Computed values

[DFT (PBEsol)] BaCdS₂ in No. 166 (remark: without LO-TO splitting): top optical phonon = 392 cm-1
[DFT (PBEsol)] LaPtSb in No. 216 (remark: without LO-TO splitting): top optical phonon = 155 cm-1
[MACE-MPA-0+D3(BJ) (machine-learned potential)] AgAl₂IS₃ in No. 8 (remark: without LO-TO splitting): top optical phonon = 454 cm-1
[DFT (PBEsol)] MgPb₂Se₅Sn₂ in No. 44 (remark: without LO-TO splitting): top optical phonon = 211 cm-1
[r2SCAN+D3(BJ)] Al₂Se₅Zn₂ in No. 164 (remark: without LO-TO splitting): top optical phonon = 478 cm-1
[bond-order (force field)] AsGa, +4.5% shear, axes [001] and [110] (remark: without LO-TO splitting): top optical phonon = 306 cm-1; vs measured: unstrained AsGa (F-43m): highest zone-centre phonon = 267.5 cm⁻¹ (zone-centre TO phonon)
[DFT (r2SCAN)] CGe₄Si in No. 156, ε_[11̄00] = +1.5%, uniaxial (remark: without LO-TO splitting): top optical phonon = 645 cm-1
[DFT (PBEsol)] Ga₃In₂P₄Sb in No. 44 (remark: without LO-TO splitting): top optical phonon = 346 cm-1
[DFT (PBEsol)] NiRhW₂ in No. 25 (remark: without LO-TO splitting): top optical phonon = 242 cm-1
[PET-OMat-S (machine-learned potential)] Co₂MgPd₃ in No. 164 (remark: without LO-TO splitting): top optical phonon = 302 cm-1
[EAM (force field)] L12 AlPt₃ (remark: without LO-TO splitting): top optical phonon = 274 cm-1
[DFT (r2SCAN)] F₆SnSr in No. 149, +3.6% shear, axes [112̄0] and [11̄00] (remark: without LO-TO splitting): top optical phonon = 589 cm-1